Simulation summary

1. Ba6MgHg (I4/mmm, #139): PBEsol (remark: without LO-TO splitting) top optical phonon 163 cm⁻¹
2. Sr2BaAsPO8 (R3m, #160): MACE-MPA-0 (machine-learned potential) (remark: without LO-TO splitting) top optical phonon 957 cm⁻¹
3. K2LiGaF6 (Fm-3m, #225), external pressure of 7.5 GPa: HSE06 theoretical smallest direct gap 9.483 eV
4. PdCu4 (P42/m): MACE-MPA-0 (machine-learned potential) energy of formation -0.07 eV per atom
5. C2As2F12N2Te4 (P21/c, #14): r²SCAN+rVV10 (remark: doubtful) mean electron mass 2.70 electron masses
6. Au2CuSb (P4/mmm, #123), lattice parameters set to Au2CuBi values: r2SCAN (remark: doubtful) density of states within about 0.2 eV of the Fermi level 0.291 states/eV per atom
7. paramontroseite VO2 (Pnma), -2% uniaxial strain along [001]: PBEsol+DMFT theoretical band gap 0.00 eV [experiment: unstrained VO2 (P21/c): band gap = 0.6 eV (298 K)]
8. elemental nitrogen (Immm, #71): rev-vdW-DF2 (remark: doubtful) hole mass (harmonic mean over directions) 6.128 m_e
9. Ca2Fe2Ge2N (C2/m, #12): MS-PBEl density of states within about 0.2 eV of the Fermi level 0.429 states/eV per atom
10. epsilon-bismuth sesquioxide, uniaxial strain ε = +1% along [100]: PBEsol volume 17.7 Å³ per atom [experiment: unstrained Bi2O3 (Pccn): volume = 17.62 Å³/atom (293 K, diffraction)]
11. MnPd2PtNi4 (P4/mmm, #123): OFR2 volume 12.5 Å³ per atom
12. Ca2N2Br (C2/c, #15), (010) biaxial strain, ε_∥ = +1%, ε_⊥ = 0: r2SCAN (remark: doubtful: the average over energy may be far from the value at the Fermi level itself, and can even change the other way) density of states within about 0.2 eV of the Fermi level 0.360 states/eV per atom
13. SbSe2 (P-3m1, #164): rev-vdW-DF2 volume 25.8 Å³ per atom
14. TiMnInC (P63mc, #186): SevenNet-0 (machine-learned potential) shear modulus (Hill average) 44.51 GPa, Young's modulus (Hill average) 114.3 GPa, elastic constant C11 156.7 GPa, elastic constant C12 73.24 GPa, elastic constant C13 51.50 GPa, elastic constant C33 133.6 GPa
15. SnGe4S3Te2 (R3m, #160), (0001)-plane biaxial strain: +0.8%: PET-OMAD-S (machine-learned potential) energy relative to the unstrained cell 0.685 meV/atom, mean in-plane stress, positive in tension 0.605 GPa
16. Sr2PdAg (P4/mmm, #123): PET-MAD-S 1.6 (machine-learned potential) volume 27.2 Å³ per atom
17. Cu2FeGeSe4 (Pmn21, #31): mBEEF (remark: not the ground state; doubtful: it includes the strain energy of another functional's geometry) energy of formation -0.25 eV per atom
18. Co4FePtNi12 (P-1, #2), +2% axial strain along [100] at fixed cross-section: MACE-MPA-0 (machine-learned potential) energy relative to the unstrained cell 4.945 meV/atom, uniaxial stress, positive in tension 6.822 GPa
19. MgSc2Ir (P4/mmm, #123), (110) biaxial strain, ε_∥ = +1%, ε_⊥ = 0: r2SCAN density of states within about 0.2 eV of the Fermi level 0.539 states/eV per atom, mean Fermi velocity 4.337 10⁵ m/s, energy relative to the unstrained cell 1.846 meV/atom, mean in-plane stress, positive in tension 1.555 GPa
20. Sr2Ca2Sb2Te (I4/mmm, #139): r2SCAN (remark: doubtful) mean electron mass 0.34 electron masses
21. Cr3Au (Pm-3n, #223): PET-OMat-S (machine-learned potential) volume 14.3 Å³ per atom
22. HfCoGe (Pnma, #62): r2SCAN longest distance from Hf to its first shell of neighbours 3.464 Å
23. FePtPdMn (I-4m2, #119): SevenNet-l3i5 (machine-learned potential) (remark: not the ground state) volume 14.4 Å³ per atom
24. Ba2Ga7Sn (P-4m2, #115): r2SCAN volume 23.6 Å³ per atom
25. La2InTe (Cmcm, #63): r2SCAN lattice constant a 4.744 Å, lattice constant b 25.09 Å, lattice constant c 4.544 Å, density 6.389 g/cm³, mean distance to the nearest neighbour 3.170 Å, shortest distance from In to another atom 3.033 Å
26. copper(I) ferrite (C2/m, #12), (001)-plane biaxial strain: +1.2%: PBEsol longest distance from O to its first shell of neighbours 2.062 Å, strain normal to the (001) plane -0.614 %
27. Cr7Ir (P4/mmm): r2SCAN (remark: doubtful) energy of formation -0.01 eV per atom
28. Cu2HgSnS2Se2 (P1, #1): BEEF-vdW reflectance at 589 nm 31.87 %, refractive index at 589 nm 3.016, extinction coefficient at 589 nm 1.256, refractive index at 193 nm 2.104, extinction coefficient at 193 nm 1.687
29. Zn2Cd3SSe4 (Imm2, #44): HSE06 theoretical band gap 1.96 eV
30. calcium tellurite (P21/c, #14): PBEsol lattice constant a 6.433 Å, lattice constant b 6.908 Å, lattice constant c 8.384 Å, density 4.769 g/cm³, mean distance to the nearest neighbour 1.991 Å, β of the conventional cell 126.3 °
31. UAgAl (P63/mmc, #194): SCAN+rVV10 density of states within about 0.2 eV of the Fermi level 1.061 states/eV per atom, spin polarisation near the Fermi level 59.24 %, largest spin moment on one atom 2.963 μB
32. Co2PtAl3 (Cmmm, #65): HSE06 volume 12.3 Å³ per atom